First-principles data

formula, space group, case, observed, functional, remark, result
ScGaPAs, "R3m, no. 160", -, -, LDA, -, lowest optical-branch frequency at the BZ center (negative for an imaginary mode) 43.47 cm-1
TiCd, "P4/nmm, no. 129", "+3% (001) biaxial strain, out-of-plane dimension fixed", -, rev-vdW-DF2, doubtful, E(ε) − E(0) 18.96 meV/atom
L10 CuPd, -, -, -, r2SCAN, doubtful, electronic density of states near the Fermi level (within about 0.4 eV) 0.576 states/eV per atom
AlB2-type ZrB2, "P6/mmm, no. 191", at a pressure of 2.5 GPa, "ZrB2 (P6/mmm) at ambient pressure: shear modulus = 225 GPa (298 K, common value for TiB2, ZrB2 and HfB2), Young's modulus = 525 GPa (298 K, polycrystal average from single-crystal elastic constants), C11 = 567.8 GPa (single crystal, 300 K), C12 = 56.9 GPa (single crystal, 300 K), C33 = 436 GPa (single crystal, 300 K, rectangular parallelepiped resonance); ZrB2 (hexagonal, P6/mmm) at ambient pressure: C13 = 121 GPa", PET-OMAD-S (machine-learned potential), -, Voigt–Reuss–Hill shear modulus 206.8 GPa; isotropic Young's modulus in the Voigt–Reuss–Hill (VRH) scheme 476.1 GPa; elastic modulus C11 523.9 GPa; elastic modulus C12 48.07 GPa; elastic modulus C13 135.0 GPa; elastic modulus C33 368.9 GPa
alpha-alane (AlH3), -, "+1.5% (0001) biaxial strain, out-of-plane dimension fixed", "unstrained AlH3 (R-3c): optical gap = 3.72 eV (powder, UV-vis diffuse reflectance absorption edge)", GW (G0W0 from PBE), -, calculated VBM–CBM gap 4.42 eV
In2AlN3, "P-3m1, no. 164", +4.5% [0001]/[11-20] shear strain, -, WC, -, calculated VBM–CBM gap 1.10 eV
Nb2MoCN2, P-6m2, -, -, PBEsol, -, electronic density of states near the Fermi level (within about 0.2 eV) 0.309 states/eV per atom; Voigt–Reuss–Hill shear modulus 200.9 GPa; isotropic Young's modulus in the Voigt–Reuss–Hill (VRH) scheme 501.8 GPa; elastic modulus C11 571.1 GPa; elastic modulus C12 230.2 GPa; elastic modulus C13 162.6 GPa
ordered Ga0.75Al0.25N, "I-42m, no. 121", -, -, PBEsol+D3(BJ), -, harmonic mean of the directional hole effective masses 0.475 m_e
Pt2Al3, P-3m1, at 20 GPa, -, PBEsol, -, (V − V_0)/V_0 -9.251 %
CdCl2, "R-3m, no. 166", "ε = +2.4% along [11-20], all other strain components zero", -, PET-MAD-S 1.6+D3(BJ) (machine-learned potential), without LO-TO splitting, maximum zone-center phonon frequency (no LO-TO splitting) 229 cm-1
ordered Mg0.5Zn0.5O, "P4/mmm, no. 123", +1.2% biaxial strain parallel to (001), "Mg0.5Zn0.5O (alloy, P63mc): band gap = 4.5 eV (film)", PW91, -, calculated min. direct gap 2.544 eV
ZrPtGe, "F-43m, no. 216", at a pressure of 6 GPa, -, PBEsol, without LO-TO splitting, maximum zone-center phonon frequency (no LO-TO splitting) 227 cm-1
Nb2ZrTiN4, P4mm, -, -, SevenNet-l3i5 (machine-learned potential), -, Voigt–Reuss–Hill shear modulus 97.37 GPa; isotropic Young's modulus in the Voigt–Reuss–Hill (VRH) scheme 256.5 GPa; elastic modulus C11 408.0 GPa; elastic modulus C12 259.4 GPa; elastic modulus C13 150.1 GPa; elastic modulus C33 269.1 GPa
K3AuO, "Pm-3m, no. 221", -0.5% biaxial strain parallel to (001), unstrained K3AuO (Pm-3m): volume = 28.78 Å³/atom (diffraction), PBEsol+D3, -, average volume per atom 26.9 Å³/atom
zinc-blende ZnS, -, at a pressure of 3 GPa, "ZnS (sphalerite, F-43m) at ambient pressure: band gap = 3.6 eV (at Γ)", PW91, -, calculated min. direct gap 2.346 eV
B2NAs, "P-4m2, no. 115", "+2% (100) biaxial strain, out-of-plane dimension fixed", -, HSE06, -, calculated VBM–CBM gap 0.74 eV
wurtzite CdSe, -, -, electron mass = 0.13 m_e (at Γ), LDA, -, electron band mass 0.05 m_e
W2PdB2, "Immm, no. 71", -, -, PBE, -, calculated VBM–CBM gap 0.00 eV
alpha-quartz SiO2, P3121, +3% biaxial strain in the (0001) plane, -, PBEsol, -, lattice strain Δd/d_0 of the (0001) planes -0.302 %
ScAg2, "I4/mmm, no. 139", -, -, MACE-MPA-0 (machine-learned potential), -, average volume per atom 19.2 Å³/atom
HfTaC2, P4/nmm, 2 + 2 superlattice, -, PBE, -, average volume per atom 11.8 Å³/atom
MgAl2GeN4, "I-4, no. 82", -, -, PET-OMAD-S (machine-learned potential), -, "lowest optical-branch frequency at the BZ center (negative for an imaginary mode) 258.1 cm-1; lattice thermal conductivity at 300 K, averaged over x, y and z 80.01 W/m·K; phonon thermal conductivity κ_ph in the plane normal to c at 300 K 82.65 W/m·K; c-axis lattice thermal conductivity at 300 K 74.73 W/m·K; directionally averaged lattice thermal conductivity at 300 K without isotope scattering 90.97 W/m·K"
PbFCl-type SrFI, -, -, -, HSE06, -, calculated VBM–CBM gap 5.54 eV
hexagonal Li3P, -, +1.5% biaxial strain parallel to (11-20), -, PBEsol on HSE06 bands+SOC, -, "orientation-averaged electron mobility at 300 K 223.5 cm2/V·s; directionally averaged electron mobility in the plane of the applied strain at T = 300 K 230.9 cm2/V·s; electron mobility μ_e normal to the strain plane at 300 K 208.6 cm2/V·s; directionally averaged hole mobility at 300 K 55.06 cm2/V·s; μ_p (∥ strained plane, avg., 300 K) 30.95 cm2/V·s; μ_h (300 K, perpendicular to the strained plane) 103.3 cm2/V·s"